DFT results

At the vdW-DF-cx level, monoclinic TiTaVSi6 (P2) (uniaxial strain ∥ [010]: +3%) shows a D(E) averaged from about 0.2 eV below to about 0.2 eV above EF of 0.322 states/eV per atom.
At the PBE level, tetragonal WGeSi (I4mm) shows a D(E) averaged from about 0.2 eV below to about 0.2 eV above EF of 0.176 states/eV per atom, a mean Fermi velocity ⟨vF⟩ of 4.766 10⁵ m/s, a Hill-averaged shear modulus GH of 150.3 GPa, a Young's modulus (Voigt–Reuss–Hill average) of 355.2 GPa, a stiffness matrix element C11 of 347.7 GPa and a stiffness matrix element C12 of 116.5 GPa.
According to PBE+U, Mg3NiP2O9 (C2/m) has a ΔHf of -2.77 eV/atom.
At the r2SCAN level, tetragonal Ti3Ta3C4N2 (P4mm) shows a D(E) averaged from about 0.4 eV below to about 0.4 eV above EF of 0.344 states/eV per atom.
At the PET-OMAD-S (machine-learned potential) level, trigonal ordered Hg0.75Zn0.25Se (P3m1) shows a volume per atom of 27.1 Å³ per atom.
At the PBE level, cubic V6Pt7Ga8Al8 (Fm-3m) shows a magnetic moment per atom of 0.30 Bohr magnetons per atom.
According to PBE, tetragonal YBi2O4Cl (P4/mmm) (uniaxial strain ∥ [001]: +1.5%) has a total energy per atom referenced to zero strain of 0.644 meV atom⁻¹ and a σ (uniaxial, tension positive) of 1.041 GPa.
At the PBEsol level, tetragonal tantalum digermanide (I4/mmm) shows a lowest optical-branch frequency at the BZ center (negative for an imaginary mode) of 166.8 1/cm.
At the HSE06@PBE level, MgCdSn2O6 (R3) shows a computed Eg (direct) of 3.196 eV.
According to r2SCAN, rhombohedral CuIn (R-3m) (at 15 GPa) has a volume per atom of 15.5 Å³ per atom.
At the SevenNet-0 (machine-learned potential) level, tetragonal Sr2ZrPbO6 (P4mm) shows a lowest optical-branch frequency at the BZ center (negative for an imaginary mode) of 25.57 1/cm.
According to MACE-MPA-0 (machine-learned potential), rhombohedral Ca2F3Cl (R3m) (at 2 GPa) has a volume per atom of 16.8 Å³ per atom.
According to SevenNet-l3i5 (machine-learned potential), KCuMoN2 (P-4m2) (-1.5% uniaxial strain along [100]) has a volume per atom of 16.5 Å³ per atom.
At the LDA level, tetragonal V4NbC5 (I4/mmm) shows a D(E) averaged from about 0.2 eV below to about 0.2 eV above EF of 0.562 states/eV per atom.
At the MACE-MPA-0 (machine-learned potential) level, orthorhombic KScZr2O6 (Amm2) shows a volume per atom of 14.8 Å³ per atom.
According to PBEsol, MnZn (Pm-3m) has a volume per atom of 12.7 Å³ per atom. As measured, it has a volume of 14.47 Å³/atom (diffraction).
At the GLLB-SC level, tetragonal Sr2HfSnO6 (P4/mmm) (at 10 GPa) shows a computed band-gap energy of 6.03 eV.
According to r²SCAN+D3(BJ), cubic perovskite caesium lead fluoride (remark: doubtful: it includes the strain energy of another functional's geometry) has a ΔHf of -2.70 eV/atom.
At the LDA level, B2 LuAu (Pm-3m) (-1% biaxial strain in the (111) plane) shows a computed band-gap energy of 0.00 eV. As measured, unstrained LuAu (CsCl type, Pm-3m) has a band gap of 0 eV (a metal, no gap).
At the PBE level, LaYNi2S6 (P4/mmm) shows a D(E) averaged from about 0.2 eV below to about 0.2 eV above EF of 0.549 states/eV per atom.
At the PET-MAD-S 1.6+D3(BJ) (machine-learned potential) level, AgNO2 (Imm2) (-1.2% uniaxial strain along [100]) shows a lowest optical-branch frequency at the BZ center (negative for an imaginary mode) of 56.62 1/cm.
At the PBE level, monoclinic ordered Sc0.75In0.25N (C2/m) (uniaxial strain ∥ [001]: +0.75%) shows a maximum first-shell N–neighbour separation r_max of 2.344 Å and a mean transverse normal strain of -0.143 %.
According to PBE, orthorhombic caesium aluminium hydride (Cmc2_1) has an energy difference ΔE with respect to the I-4m2 phase of 26.74 meV atom⁻¹.
At the vdW-DF-cx level, orthorhombic Rb2Au2Zr2PN3 (Fmm2) shows a ΔHf of -0.64 eV/atom.